GW (G0W0 from HSE06) gives stannite Cu2ZnGeS4 (space group I-42m) a theoretical widest gap near the Fermi level of 1.623 eV and a theoretical gap between filled and empty levels of 1.623 eV. Measurements on it find a band gap of 2.25 eV (stannite, 300 K, direct). r2SCANh gives SrFeO6I (space group P312) (remark: not the ground state) a theoretical widest gap near the Fermi level of 2.611 eV, a theoretical gap between filled and empty levels of 2.611 eV and a largest spin moment on one atom of 4.139 μB. HSE06 gives a neutral In antisite on the Al site (site 2 of 4) in ordered In0.25Al0.75P (space group P-4m2) (supercell of 32 atoms) a theoretical widest gap near the Fermi level of 1.969 eV and a theoretical gap between filled and empty levels of 1.969 eV. HSE06 predicts that Ta substituting for Mg in geikielite (MgTiO3) (space group R-3) (1 in 14) has a theoretical widest gap near the Fermi level of 3.572 eV, a theoretical gap between filled and empty levels of 1.451 eV, a net spin moment of the cell of 3 μB and a largest spin moment on one atom of 0.610 μB. In the lab, undoped MgTiO3 (R-3) shows a band gap of 3.7 eV (298 K). r²SCAN gives RbK2LaBr6 (space group R3) a theoretical widest gap near the Fermi level of 4.571 eV and a theoretical gap between filled and empty levels of 4.571 eV. HSE06 predicts that ordered ZnS0.5Se0.25Te0.25 (space group P3m1) has a theoretical widest gap near the Fermi level of 1.342 eV and a theoretical gap between filled and empty levels of 1.342 eV. HSE06 predicts that a neutral vacancy on the Na sublattice (site 2 of 2) in Na2LaBiTe4 (sodium lanthanum bismuth telluride) (space group P2/m) (supercell of 32 atoms) has a theoretical widest gap near the Fermi level of 1.706 eV and a theoretical gap between filled and empty levels of 0.000 eV. GGA-PBEsol gives SrAg2SeTe (space group P3m1) a theoretical widest gap near the Fermi level of 0.269 eV and a theoretical gap between filled and empty levels of 0.269 eV. HSE06 predicts that an As dopant on a S site in MgAg2SnS4 (magnesium silver tin sulfide) (space group P-42m) (1/16 substitution) has a theoretical widest gap near the Fermi level of 1.001 eV, a theoretical gap between filled and empty levels of 1.001 eV, a net spin moment of the cell of 1 μB and a largest spin moment on one atom of 0.363 μB. HSE06 gives a Cu dopant on a Sn site in SnSe (tin selenide) (space group I4/m) (1/12 substitution) a theoretical widest gap near the Fermi level of 1.257 eV and a theoretical gap between filled and empty levels of 0.000 eV. Experimentally, undoped SnSe (orthorhombic layered (GeS type), Pnma) has a band gap of 0.8 eV (single crystal, 300 K, optical reflectance). HISS gives Cu3Nb2O8 (copper niobium oxide) (space group P-1) (remark: not the ground state; doubtful) a theoretical widest gap near the Fermi level of 3.903 eV. In the lab, Cu3Nb2O8 (P-1) shows a band gap of 2.5 eV (film, 145 nm, 295 K, UV-vis absorption edge). HSE06 predicts that a neutral O vacancy (2-fold site) in BaPbHf2O6 (space group Amm2) (30-atom cell) has a theoretical widest gap near the Fermi level of 2.031 eV and a theoretical gap between filled and empty levels of 1.543 eV.